First-principles data

compound; symmetry; system; method; remark; result; experiment
BAs (boron arsenide); P6_3/mmc; -; r²SCAN; -; cell volume per atom 12.4 Å3/atom; BAs (F-43m): volume = 13.63 Å³/atom (diffraction)
β-quartz silica; -; -; PBE+D3(BJ); -; cell volume per atom 13.8 Å3/atom; volume = 13.23 Å³/atom (diffraction)
ZrTi3Nb2N6; P4/mmm; +4.5% uniaxial deformation along [100]; PET-MAD-S 1.6 (machine-learned potential); -; cell volume per atom 10.6 Å3/atom; -
Ca3CTe; Pm-3m; -2.25% uniaxial deformation along [001]; PBE; -; calculated band gap 0.00 eV; -
Al3V3As8; P-6; -; MACE-MPA-0 (machine-learned potential); -; cell volume per atom 26.0 Å3/atom; -
zinc-blende silver iodide; -; -3% equibiaxial strain in (001); PBEsol+D3; -; calculated direct band gap 1.158 eV; unstrained AgI (zincblende, F-43m): band gap = 2.8 eV
HfZr2NbO8; Pmm2; +1.6% axial strain along [001] at fixed cross-section; PBE; doubtful; D(E) averaged from about 0.4 eV below to about 0.4 eV above EF 0.261 states/eV per atom; -
Pb6Sn2Se7Te; Pm; -; LDA; -; cell volume per atom 27.3 Å3/atom; -
InAl3P2As2; P3m1; -; r²SCAN+D3(BJ); -; electron effective mass m* 0.34 m_0; -
LaYAl2O6; Imm2; -1.5% uniaxial deformation along [001]; SevenNet-0 (machine-learned potential); -; cell volume per atom 10.7 Å3/atom; -
TiCrB; P-62m; -; rev-vdW-DF2; -; magnetic moment 0.23 μB/atom; -
CuAu-ordered Ga2PAs; P-4m2; -; HSE03; -; calculated direct band gap 1.802 eV; GaP0.5As0.5 (alloy, F-43m): smallest direct gap = 2.04 eV (polycrystal, 1e+17 carriers per cm³, 300 K, electroreflectance)
MnBi2Se4; -; sheet; PET-OMat-S (machine-learned potential); without LO-TO splitting; highest phonon wavenumber at q = 0 (without LO–TO splitting) 183 cm-1; -
α-lithium gallate; R-3m; -1.5% axial strain along [0001] at fixed cross-section; PBEsol; -; "mean nearest-neighbor separation 2.030 angstrom; shortest Ga–X distance (X in the first shell) 2.001 angstrom; longest Ga bond length in the first coordination shell 2.001 angstrom"; -
Pb2Hg2SeTe3; Cm; +1.2% uniaxial strain along [010]; SevenNet-0 (machine-learned potential); -; "strain energy per atom 0.315 meV atom⁻¹; uniaxial stress (tension positive) 0.230 GPa"; -
Nb3Ge (niobium-germanium); Pm-3m; -; SCAN; doubtful; average electron speed at the Fermi level 3.294 10⁵ m/s; -
SiGe; P-6m2; -1.5% equibiaxial strain in (10-10); Tersoff (force field); without LO-TO splitting; highest phonon wavenumber at q = 0 (without LO–TO splitting) 522 cm-1; Si0.5Ge0.5 (diamond-type random alloy, Fd-3m): highest zone-centre phonon = 490 cm⁻¹ (film, 300 K, Raman scattering)
rhombohedral Sb2Se3; R-3m; -; PBE+D3(BJ); -; "lattice parameter a 4.024 angstrom; lattice constant c 28.09 angstrom; mass density 6.075 g/cc; mean nearest-neighbor separation 2.836 angstrom"; "Sb2Se3 (R-3m): a = 4.02 Å (film, 15 nm, RHEED); Sb2Se3 (orthorhombic, Pnma): density = 5.81 g/cm³"
Ba2InSbO6; R-3; -; HSE06@PBE; -; calculated direct band gap 2.558 eV; -
CoMn2SnO6; R3; -; LDA; -; "D(E) averaged from about 0.2 eV below to about 0.2 eV above EF 0.462 states/eV per atom; DOS spin polarization near EF 87.79 %; maximum site-projected spin moment 3.780 μ_B"; -
Ni; Fm-3m; -; PBEsol; -; magnetic moment 0.63 μB/atom; saturation moment per atom = 0.604 μB (extrapolated to 0 K)
tetragonal lead titanate; P4mm; -; PBE; -; cell volume per atom 14.1 Å3/atom; volume = 12.63 Å³/atom (diffraction)
GeSnO4; Cmmm; -; PBE; -; electron effective mass m* 0.16 m_0; -
MnCrGaO4; Imma; -; PBE+U; -; maximum site-projected spin moment 4.520 μ_B; -
Sc2InN3; P-3m1; +1.2% equibiaxial strain in (0001); HSE03; -; calculated direct band gap 3.192 eV; -
ilmenite magnesium metastannate; -; at a pressure of 2.5 GPa; LDA; -; calculated direct band gap 3.096 eV; -
rutile SnO2; P42/mnm; +1% biaxial strain in the (001) plane; HSE06@PBE; -; calculated direct band gap 2.898 eV; unstrained SnO2 (rutile, P42/mnm): band gap = 3.5 eV
TiWO5; I4mm; -; PBE; -; calculated direct band gap 0.739 eV; -
HfSnSi2O8; I-4m2; -1% uniaxial deformation along [001]; PBEsol; -; electron effective mass m* 0.42 m_0; -
Pb2OF5; C2/m; -; PBEsol; -; electron effective mass m* 0.47 m_0; -
GeSi3O8; Pmmm; -; PBEsol; -; "mass density 4.776 g/cc; mean nearest-neighbor separation 1.786 angstrom"; -
Ag3Cu3Sn2; Amm2; -; SevenNet-0 (machine-learned potential); -; "GH 13.45 GPa; Hill-averaged Young's modulus 38.44 GPa"; -